First-principles data

According to MS-B86bl, Ti4Mo (P-1) has a density of states within about 0.4 eV of the Fermi level of 1.359 states/eV per atom.
At the LDA level, GaNaTe₂ (I4̄2d, #122) shows a calculated widest gap near the Fermi level of 1.297 eV and a calculated gap between filled and empty levels of 1.297 eV.
According to HSE06, PtCo₂Te₆(112̄0) surface (P3̄1m, #162) (film 13.4 angstroms in thickness) (remark: doubtful: it includes the strain energy of another functional's geometry) has a surface energy of 0.8 J/m².
At the r²SCAN level, Mn_{Mo} in Pt₃Mo (P4/mmm, #123) (1 out of 9) shows a density of states within about 0.4 eV of the Fermi level of 0.755 states/eV per atom, a spin polarisation near the Fermi level of 2.52 %, a net spin moment of the cell of 3.926 μB and a largest spin moment on one atom of 3.976 μB.
At the r²SCAN level, BaHfSn2O7 (C2) shows a calculated band gap of 2.8 eV.
According to LDA, Rb₃OI(112̄0) surface (P6₃/mmc, #194) (film 15.4 angstroms in thickness) (remark: doubtful: it includes the strain energy of another functional's geometry) has a surface energy of 0.2 J/m².
According to HSE06, Bi₂Sr₂O₂S₃(010) surface (C2/m, #12) (film 5.9 angstroms in thickness) has a calculated band gap of 0.4 eV.
According to r²SCAN, B-ditantalum pentoxide has a lattice constant a of 12.82 Å, a lattice constant b of 4.867 Å and a lattice constant c of 5.534 Å. When Ta2O5 (C2/c) is measured, a = 12.785, b = 4.854, c = 5.528 Å (X-ray powder diffraction, on the paper's own axes).
At the HSE12 level, a (110) film of AlRhFeHf (approximately 9 Å thick) shows a net magnetic moment of 0.3 μB per atom.
At the PET-MAD-S 1.6 (machine-learned potential) level, PbSn₄Ge₃Se₂Te₆ (Pm, #6) shows a transverse speed of sound in a polycrystal of 1.692 km/s and an elastic Debye temperature of 179.1 K.
According to PBEsol, neutral Zr_{In} (next to 6 In, 4 Ti and 2 Zr) in In₅Ti₂Zr (I4/mmm, #139) (32-atom supercell) has a density of states within about 0.4 eV of the Fermi level of 0.665 states/eV per atom.
According to PBEsol, Pt substituting for Ta in M-type GdTaO4 (C2/c) (1 in 4) has a net spin moment of the cell of 29 μB and a largest spin moment on one atom of 6.878 μB.
According to HSE06, a (101) film of AgScAs₂ (~11 Å thick, indexed on the ordered crystal's axes, outermost Ag replaced by Li) has a work function of 3.1 eV.
According to LDA, neutral V_{Si} (site 1 of 7) in Si₁₃C (Imm2, #44) (C-rich limit, 28-atom supercell) (remark: doubtful: it includes the strain energy of another functional's geometry) has a formation energy of 2.6 eV.
According to HSE06, the (110) surface of Ru2Ni2Cu (I4/mmm) (3.7 Å film) (remark: doubtful: it includes the strain energy of another functional's geometry) has a surface energy of 2.4 J/m².
According to TM, BiSnIn(112̄0) surface (P3m1, #156) (film 5.1 angstroms in thickness) has a density of states within about 0.2 eV of the Fermi level of 0.243 states/eV per atom.